| compound | symmetry | case | measured | method | result |
|---|---|---|---|---|---|
| TiWN | P31m | - | - | PBEsol | density of states within about 0.2 eV of the Fermi level 0.408 states/eV per atom; shear modulus (Hill average) 164.3 GPa; Young's modulus (Hill average) 415.3 GPa; elastic constant C11 520.6 GPa; elastic constant C12 166.9 GPa; elastic constant C13 194.9 GPa |
| MgHf2C | P63/mmc | - | - | WC | density of states within about 0.2 eV of the Fermi level 0.658 states/eV per atom |
| Rh₂ZnSi | P4/mmm | - | - | PBEsol | density of states within about 0.2 eV of the Fermi level 0.344 states/eV per atom; mean Fermi velocity 5.498 10⁵ m/s; shear modulus (Hill average) 76.05 GPa; Young's modulus (Hill average) 203.7 GPa; elastic constant C11 365.0 GPa; elastic constant C12 128.1 GPa |
| Hf₂RhAu | P4/mmm | - | - | PBEsol | density of states within about 0.2 eV of the Fermi level 0.815 states/eV per atom; mean Fermi velocity 4.404 10⁵ m/s; shear modulus (Hill average) 28.97 GPa; Young's modulus (Hill average) 82.17 GPa; elastic constant C11 175.3 GPa; elastic constant C12 149.8 GPa |
| AgRu₂ | P6₃/mmc | - | - | r2SCAN | density of states within about 0.2 eV of the Fermi level 1.062 states/eV per atom; Drude plasma energy (mean over directions) 6.404 eV; Drude plasma energy (in the basal plane) 6.930 eV; Drude plasma energy (along c) 5.194 eV; resistivity times mean free path, ρλ (mean over directions) 6.324 10⁻¹⁶ Ω m²; resistivity times mean free path, ρλ (in the basal plane) 5.115 10⁻¹⁶ Ω m² |
| Nb₃Ni | Pm3̄n | - | - | HSE06 | density of states within about 0.2 eV of the Fermi level 0.807 states/eV per atom |
| AgIr₇ | P4/mmm | (110) biaxial strain, ε = -0.5% | - | rSCAN | density of states within about 0.2 eV of the Fermi level 0.856 states/eV per atom |
| Rb₂PdF₅ | P4/mmm | pressurized to 2.5 GPa | - | SOGGA | density of states within about 0.2 eV of the Fermi level 0.063 states/eV per atom |
| Pb₂C | I4̄m2 | - | - | LDA | density of states within about 0.2 eV of the Fermi level 0.442 states/eV per atom |
| WRuN | C2/m | - | - | r2SCAN | density of states within about 0.2 eV of the Fermi level 0.548 states/eV per atom; Drude plasma energy (mean over directions) 4.198 eV; resistivity times mean free path, ρλ (mean over directions) 11.01 10⁻¹⁶ Ω m² |
| Sc₃In₂Al | P4/mmm | - | - | rev-vdW-DF2 | density of states within about 0.2 eV of the Fermi level 0.876 states/eV per atom |
| Mn₂AlPb | I4mm | in the unit cell of Mn₂AlGe | - | OFR2 | density of states within about 0.2 eV of the Fermi level 0.576 states/eV per atom; mean Fermi velocity 2.118 10⁵ m/s |
| TaCrSiC3 | P3m1 | - | - | PBEsol | density of states within about 0.2 eV of the Fermi level 0.310 states/eV per atom; spin polarisation near the Fermi level 39.54 %; largest spin moment on one atom 1.256 μB |
| LuAg₂Al | Fm3̄m | - | - | BEEF-vdW | density of states within about 0.2 eV of the Fermi level 0.376 states/eV per atom; mean Fermi velocity 6.998 10⁵ m/s; Drude plasma energy (mean over directions) 5.080 eV; resistivity times mean free path, ρλ (mean over directions) 14.24 10⁻¹⁶ Ω m² |
| Nb₂VC₃ | P3̄m1 | - | - | HSE06 | density of states within about 0.2 eV of the Fermi level 0.317 states/eV per atom; shear modulus (Hill average) 221.6 GPa; Young's modulus (Hill average) 543.4 GPa; elastic constant C11 615.6 GPa; elastic constant C12 170.3 GPa; elastic constant C13 208.9 GPa |
| TiCu₃ | Pm3̄m | - | - | PBEsol+SOC | density of states within about 0.2 eV of the Fermi level 1.446 states/eV per atom; largest spin moment on one atom 0.591 μB; largest orbital moment on one atom, in size 0.005 μB |
| Zn₂Al | Cmmm | in the unit cell of Ag₂Al | - | r²SCAN+D3(BJ)-ATM | density of states within about 0.2 eV of the Fermi level 0.314 states/eV per atom |
| La₂CdO₂ | I4/mmm | in the unit cell of La₂ZnO₂ | - | LDA | density of states within about 0.2 eV of the Fermi level 0.592 states/eV per atom |
| CaYGaSi | Amm2 | - | - | vdW-DF | density of states within about 0.2 eV of the Fermi level 0.676 states/eV per atom |
| Hf3C2N | I4/mmm | - | - | optB86b-vdW | density of states within about 0.2 eV of the Fermi level 0.196 states/eV per atom |
| PtCu | Cmcm | - | - | r2SCAN | density of states within about 0.2 eV of the Fermi level 0.720 states/eV per atom; mean Fermi velocity 3.823 10⁵ m/s; Drude plasma energy (mean over directions) 5.743 eV; resistivity times mean free path, ρλ (mean over directions) 8.512 10⁻¹⁶ Ω m² |
| VMo₂ | C2/m | - | - | optB86b-vdW+SOC | density of states within about 0.2 eV of the Fermi level 0.575 states/eV per atom |
| Nb₅Al₃ | Cmmm | - | - | PBEsol | density of states within about 0.2 eV of the Fermi level 0.633 states/eV per atom; shear modulus (Hill average) 65.57 GPa; Young's modulus (Hill average) 173.1 GPa; Poisson's ratio (Hill average) 0.320; longitudinal speed of sound in a polycrystal 6.051 km/s; transverse speed of sound in a polycrystal 3.115 km/s |
| TaCo₅ | Cmmm | - | - | WC | density of states within about 0.2 eV of the Fermi level 1.073 states/eV per atom; spin polarisation near the Fermi level -40.06 %; largest spin moment on one atom 1.325 μB |
| Rh2PdAl | I4/mmm | on the lattice of Rh2PdSn | - | PBEsol+SOC | density of states within about 0.2 eV of the Fermi level 1.381 states/eV per atom; mean Fermi velocity 1.895 10⁵ m/s |
| W₃Al₄ | I4/mmm | in the unit cell of W₃Si₄ | - | r2SCAN | density of states within about 0.2 eV of the Fermi level 0.621 states/eV per atom |
| ZrNbW₂Ge₂ | P4mm | - | - | HSEsol | density of states within about 0.2 eV of the Fermi level 0.435 states/eV per atom |
| FeCu₄S₄ | I4̄2m | - | - | LDA | density of states within about 0.2 eV of the Fermi level 0.389 states/eV per atom; spin polarisation near the Fermi level 71.74 %; largest spin moment on one atom 2.864 μB |
| Pt₃Si₂ | P3̄m1 | in the unit cell of Ir₃Si₂ | - | WC | density of states within about 0.2 eV of the Fermi level 0.595 states/eV per atom |
| Co4Zn | I4/m | at 16 GPa | - | r2SCAN | density of states within about 0.2 eV of the Fermi level 0.688 states/eV per atom; spin polarisation near the Fermi level -60.90 %; largest spin moment on one atom 1.787 μB |
| In3NAs2 | P3m1 | -1.5% uniaxial strain along [0001] | - | v2-sregTM | density of states within about 0.2 eV of the Fermi level 0.114 states/eV per atom |
| CuAl2-type iron digermanide | - | (110) biaxial strain, ε = +1.6% | unstrained FeGe2 (tetragonal Al2Cu type, I4/mcm): ordered moment = 1.2 μB (for Fe) | PBEsol | density of states within about 0.2 eV of the Fermi level 0.522 states/eV per atom; spin polarisation near the Fermi level -23.44 %; largest spin moment on one atom 1.219 μB; energy relative to the unstrained cell 6.879 meV/atom; mean in-plane stress, positive in tension 4.782 GPa |